DFT (PBEsol) gives Co4Si4Zr3 in Immm, no. 71 (-2.4% biaxial strain in the (001) plane) a mean density of states in a window of roughly ±0.4 eV centred on EF of 0.659 states/eV per atom, a strain energy per atom of 20.30 meV per atom and an average in-plane stress (tensile positive) of -10.28 GPa.
TM predicts that Fe9PdPt2 in P4/mmm, no. 123 (-0.5% uniaxial strain along [001]) has a mean density of states in a window of roughly ±0.4 eV centred on EF of 1.024 states/eV per atom, a DOS spin polarization near EF of -54.85 % and a largest on-site spin moment of 2.700 Bohr magnetons.
WC predicts that Ta2Nb4As3P3 in Cm has a mean density of states in a window of roughly ±0.4 eV centred on EF of 0.264 states/eV per atom.
DFT (r2SCAN) gives CuNbNi2Ti in Ama2, no. 40 a mean density of states in a window of roughly ±0.4 eV centred on EF of 0.800 states/eV per atom.
r²SCAN+D3(BJ) gives NbZrV2Se8 in P2/m (at 1 GPa) a mean density of states in a window of roughly ±0.4 eV centred on EF of 0.479 states/eV per atom, a DOS spin polarization near EF of 49.45 % and a largest on-site spin moment of 1.474 Bohr magnetons.
DFT (r2SCAN) predicts that Al3NbRu4 in I41/amd, no. 141 has a mean density of states in a window of roughly ±0.4 eV centred on EF of 0.525 states/eV per atom and an energy relative to the ordered P4/mmm structure of 4.831 meV per atom.
DFT (PBEsol) predicts that Cu2Ga4Pd2Y3 in Cm, no. 8 (+3% biaxial strain in the (001) plane) has a mean density of states in a window of roughly ±0.4 eV centred on EF of 0.603 states/eV per atom, a strain energy per atom of 11.08 meV per atom and an average in-plane stress (tensile positive) of 3.218 GPa.
DFT (PBEsol) predicts that ordered Ga0.625Al0.375Bi in Amm2, no. 38 has a mean density of states in a window of roughly ±0.4 eV centred on EF of 0.093 states/eV per atom.
DFT (r2SCAN) predicts that Au2CoInPd in P3m1, no. 156 (+2% uniaxial strain along [0001]) has a mean density of states in a window of roughly ±0.4 eV centred on EF of 0.467 states/eV per atom, a largest on-site spin moment of 2.130 Bohr magnetons, a strain energy per atom of 2.151 meV per atom and a uniaxial tensile stress (negative in compression) of 1.517 GPa.
hybrid DFT (HSE06) gives AlBi4InSe8 in P2/m, no. 10 a mean density of states in a window of roughly ±0.4 eV centred on EF of 0.293 states/eV per atom.
DFT (r2SCAN) predicts that C12H16Cl2AgN4O2 in P-1 (remark: doubtful: a missing or small moment may come from starting with too little spin, or none) has a mean density of states in a window of roughly ±0.4 eV centred on EF of 0.073 states/eV per atom.
DFT (r2SCAN) predicts that Fe2GeSbZr2 in I-42d, no. 122 has a mean density of states in a window of roughly ±0.4 eV centred on EF of 0.366 states/eV per atom, a DOS spin polarization near EF of -84.57 % and a largest on-site spin moment of 1.912 Bohr magnetons.
r²SCAN+D3(BJ) gives PtS10Sn2Ta2 in P-3m1, no. 164 a mean density of states in a window of roughly ±0.4 eV centred on EF of 0.235 states/eV per atom.
optB88-vdW predicts that In5MnPt6 in Immm has a mean density of states in a window of roughly ±0.4 eV centred on EF of 0.416 states/eV per atom, a DOS spin polarization near EF of -6.55 % and a largest on-site spin moment of 3.879 Bohr magnetons.
DFT (PBEsol) predicts that hexagonal Ge3Mn5 in P63/mcm, no. 193 (+1.2% biaxial strain in the (0001) plane) has a mean density of states in a window of roughly ±0.4 eV centred on EF of 0.797 states/eV per atom, a DOS spin polarization near EF of -5.05 %, a largest on-site spin moment of 2.892 Bohr magnetons, a strain energy per atom of 4.080 meV per atom and an average in-plane stress (tensile positive) of 4.424 GPa. When Ge3Mn5 (P63/mcm) is measured, the ordered moment is 3.32 μB (for Mn, roughly, the larger of two Mn sites, at 5 K, by neutron diffraction, on a powder).
DFT (PBEsol) gives PtCo3Ga4 in R3 (spins ferromagnetic) a mean density of states in a window of roughly ±0.4 eV centred on EF of 0.845 states/eV per atom, a DOS spin polarization near EF of -16.64 % and a largest on-site spin moment of 0.370 Bohr magnetons.
DFT (PBEsol) gives Ag2CoCu3Sn6 in P3m1, no. 156 a mean density of states in a window of roughly ±0.4 eV centred on EF of 0.431 states/eV per atom.
DFT (r2SCAN) predicts that FeGaIn in Pmmm (spins alternating (001) planes) has a mean density of states in a window of roughly ±0.4 eV centred on EF of 0.472 states/eV per atom and a largest on-site spin moment of 2.033 Bohr magnetons.
hybrid DFT (HSE06) predicts that RuNi2Pt2Pd in P4/mmm has a mean density of states in a window of roughly ±0.4 eV centred on EF of 0.490 states/eV per atom, a DOS spin polarization near EF of -12.56 % and a largest on-site spin moment of 1.267 Bohr magnetons.
DFT (r2SCAN) gives InGa6As5Bi2 in Imm2 a mean density of states in a window of roughly ±0.4 eV centred on EF of 0.063 states/eV per atom.
DFT (PBEsol) predicts that Al4Ga3P6Sb in R3m, no. 160 has a mean density of states in a window of roughly ±0.4 eV centred on EF of 0.069 states/eV per atom.
GAM predicts that AlFe14Sn in Cmmm, no. 65 has a mean density of states in a window of roughly ±0.4 eV centred on EF of 0.741 states/eV per atom, a DOS spin polarization near EF of -51.48 % and a largest on-site spin moment of 2.697 Bohr magnetons.
MS-B86bl gives CHf4O in Cmmm, no. 65 a mean density of states in a window of roughly ±0.4 eV centred on EF of 0.450 states/eV per atom.
hybrid DFT (HSE06) gives Au2V in Cmcm, no. 63 (-1% biaxial strain in the (001) plane) a mean density of states in a window of roughly ±0.4 eV centred on EF of 0.308 states/eV per atom and a largest on-site spin moment of 2.375 Bohr magnetons.